First-principles data

At the PBEsol level, Al1 As2 Ga1 in Ima2, No. 46 shows an energy relative to the P-4m2 order of -0.506 meV/atom.
According to LAK, Ga1 Ni3 Sb1 Zn3 in Amm2, No. 38 (remark: doubtful: it includes the strain energy of another functional's geometry) has a formation energy of 0.04 eV/atom.
According to HSE06, a free-standing 2D crystal of S8 Sn2 Ti1 Zr1 (biaxial strain ε_∥ = -1.5%) has a computed smallest direct gap of 0.896 eV.
At the PBE+D3 level, In2 S1 Se1 in Pmn2_1, No. 31 shows a mean electron effective mass of 0.31 m_e.
According to MACE-MPA-0 (machine-learned potential), Al3 C5 Ta3 in P6_3/mmc, No. 194 (-1% [1-100] uniaxial strain) has an energy relative to the unstrained cell of 1.371 meV/atom and a uniaxial stress, positive in tension of -3.912 GPa.
In the lab, unstrained Ba2MgWO6 (Fm-3m) shows a highest zone-centre phonon of 812 cm⁻¹ (powder, Raman). At the PBEsol level, double perovskite Ba2MgWO6 in Fm-3m (+0.8% biaxial strain in the (001) plane) (remark: without LO-TO splitting) shows a highest zone-center phonon frequency of 802 cm-1.
At the PET-OMAD-S+D3(BJ) (machine-learned potential) level, B2 N1 P1 in Cmm2, No. 35 (P = 4.5 GPa) shows a lowest optical phonon at the zone centre (negative if imaginary) of -83.06 cm⁻¹.
According to PBEsol, Zn6SeTe5 in P3m1 (-1% uniaxial strain along [1-100]) has a lattice constant a of 4.207 Å, a lattice constant c of 20.92 Å, a density of 5.704 g/cm³, a mean distance to the nearest neighbour of 2.572 Å, a shortest distance from Te to its first shell of neighbours of 2.603 Å and a longest distance from Te to its first shell of neighbours of 2.638 Å.
In experiments on unstrained Fe1 Na1 O2 (R-3m), the saturation moment per atom is 1.25 μB (in a saturating field, pulsed-field magnetization to 25 T). At the HSE06 level, Fe1 Na1 O2 in C2/m, No. 12 (+2.4% (100) biaxial strain) shows a net magnetic moment of 0.00 μB/atom.
At the PBEsol level, Fe1 Ni1 in Pm-3m, No. 221 shows a formation energy of 0.11 eV/atom.
At the rev-vdW-DF2 level, Ga1 Li1 Te2 in R3m, No. 160 shows a lattice constant a of 4.335 Å, a lattice constant c of 18.69 Å, a density of 5.436 g/cm³ and a mean distance to the nearest neighbour of 2.754 Å.
According to revPBE, Cd2 S1 Se1 in Cm, No. 8 (Cm configuration, 50% heteroatomic pairs) has a computed band gap of 0.93 eV.